{"compound": "anosovite-type Ta3N5", "method": "rev-vdW-DF2", "lattice constant a [Å]": 3.889, "lattice parameter b [Å]": 10.279, "unit cell dimension c [Å]": 10.299, "measured": "a = 3.893, b = 10.264, c = 10.264 Å (diffraction, on the paper's own axes)"}
{"compound": "spinel Co3S4", "method": "BLYP", "lattice constant a [Å]": 9.592, "measured": "a = 9.404 Å (linnaeite)"}
{"compound": "B2 GaRu", "space_group": "Pm-3m", "method": "optB88-vdW", "lattice constant a [Å]": 3.030, "measured": "a = 3.01 Å (diffraction)"}
{"compound": "NbI5", "space_group": "P-1", "method": "r2SCAN+D4", "lattice constant a [Å]": 7.121, "lattice parameter b [Å]": 7.711, "unit cell dimension c [Å]": 10.455, "angle between the b and c axes [degrees]": 109.03, "∠(a, c) [degrees]": 91.03, "γ [degrees]": 116.19, "measured": "a = 7.591, b = 10.322, c = 6.977 Å (X-ray diffraction, on the paper's own axes)"}
{"compound": "SnGa2GeS6", "space_group": "Fdd2", "method": "r2SCAN+D4", "lattice constant a [Å]": 7.178, "lattice parameter b [Å]": 45.352, "unit cell dimension c [Å]": 11.669, "measured": "a = 7.229, b = 45.366, c = 11.607 Å (298 K, diffraction, on the paper's own axes)"}
{"compound": "Pb5Ge3O11", "space_group": "P3", "method": "BEEF-vdW", "lattice constant a [Å]": 10.512, "unit cell dimension c [Å]": 11.006, "measured": "a = 10.229, c = 10.663 Å (298 K, diffraction)"}
{"compound": "CdI2-type MnI2", "method": "revPBE", "remark": "it relaxed far from the starting structure", "lattice constant a [Å]": 4.220, "unit cell dimension c [Å]": 9.467, "measured": "a = 4.16, c = 6.82 Å (CdI2 type)"}
{"compound": "half-Heusler SnNiTi", "method": "rev-vdW-DF2", "lattice constant a [Å]": 5.914, "measured": "a = 5.93 Å (half-Heusler, powder)"}
{"compound": "RbYTe2O6", "space_group": "Pnma", "method": "LAK", "lattice constant a [Å]": 13.953, "lattice parameter b [Å]": 6.080, "unit cell dimension c [Å]": 8.747, "measured": "a = 13.728, b = 6.041, c = 8.632 Å (298 K, diffraction, on the paper's own axes)"}
{"compound": "K2Sn2S5", "space_group": "C2/c", "method": "rVV10", "lattice constant a [Å]": 11.228, "lattice parameter b [Å]": 7.724, "unit cell dimension c [Å]": 11.728, "∠(a, c) [degrees]": 107.77}
{"compound": "MnPS3", "space_group": "C2/m", "method": "GGA-PBEsol", "lattice constant a [Å]": 5.948, "lattice parameter b [Å]": 10.310, "unit cell dimension c [Å]": 6.862, "measured": "a = 6.078, b = 10.533, c = 6.789 Å (monoclinic layered, single crystal, single-crystal XRD, on the paper's own axes)"}
{"compound": "rhombohedral Bi", "space_group": "R-3m", "method": "SCAN", "lattice constant a [Å]": 4.550, "unit cell dimension c [Å]": 11.621, "measured": "a = 4.55, c = 11.86 Å (trigonal)"}